Simulation summary

## Cu2MnGeS4 [Pmn2_1, No. 31]
MACE-MPA-0 (machine-learned potential) results
atomic volume: 19 Å³/atom

## ScNb [P-6m2]
DFT (PBE) results
atomic volume: 21 Å³/atom

## hexagonal close-packed Pd
PET-OMAD-S (machine-learned potential) results
atomic volume: 15 Å³/atom
expt.: Pd (Fm-3m): volume = 14.75 Å³/atom (diffraction)

## Fe2NiO3 [I4/mmm, No. 139]
PET-OMat-S (machine-learned potential) results
atomic volume: 10 Å³/atom

## MgSiN2 [R-3m, No. 166]
PET-OMat-S (machine-learned potential) results
atomic volume: 9 Å³/atom

## ScInN2 [C2/m, No. 12]
PET-MAD-S 1.6 (machine-learned potential) results
atomic volume: 12 Å³/atom

## Sc4InAlN6 [C2/m, No. 12]
MACE-MPA-0+D3(BJ) (machine-learned potential) results
atomic volume: 11 Å³/atom

## Tl3Ag [Fm-3m, No. 225]
DFT (PBEsol) results
atomic volume: 25 Å³/atom

## NaHS [P2_1/m, No. 11]
DFT (PBEsol) results
atomic volume: 16 Å³/atom

## Cs2MgCdBr6 [P-3m1, No. 164]
PET-MAD-S 1.6+D3(BJ) (machine-learned potential) results
atomic volume: 33 Å³/atom

## TaNb3Si4C8 [I-4m2, No. 119]
PET-OMat-S (machine-learned potential) results
atomic volume: 12 Å³/atom

## Ca3MgF8 [Pm-3m, No. 221]
PET-MAD-S 1.6 (machine-learned potential) results
atomic volume: 13 Å³/atom